Formula; Symmetry; Case; measured; Theory; Result
Cu3 In3 Pt2 Sn2 Zr5; #5; -; -; HSE06; calculated energy gap 0.3 eV
B4 Nb3; #71; -; volume = 10.97 Å³/atom (diffraction); r²SCAN; mean atomic volume 10 Å³/atom
Ag5 La1; #191; -; -; r²SCAN; bulk modulus 84 GPa
Mg2 Ni3 Pt1; #166; (02-21) facet; -; r²SCAN; work function 4.2 eV
Cs2Nd2Se3S; R-3m; -; -; r²SCAN+rVV10; "density 5.12 g/cm3; E_compound − E_competing phases 10 meV per atom"
Sc2AlC; P63/mmc; -; -; GGA-PBEsol; net spin moment 0.0 μ_B/atom
CaNi3B2; P6/mmm; (20-21) surface, no spin; -; GGA-PBEsol; specific surface energy 1.8 J/m²
Ba1 La2 Te5 Zn1; #140; (112) facet; -; r²SCAN; IP 5.3 eV